C4Cl6Ge2O4Ru (P21/c): calculated and measured properties

Volume: calculated: rVV10 21.43 Å³/atom; HSE06+D3 23 Å³/atom; optB88-vdW 21.42 Å³/atom; r2SCAN+D3(BJ) 21.69 Å³/atom; r2SCAN+rVV10 21.22 Å³/atom; PET-OMat-S+D3(BJ) (machine-learned potential) 22.1 Å³/atom | experiment: 22.58 Å³/atom (diffraction)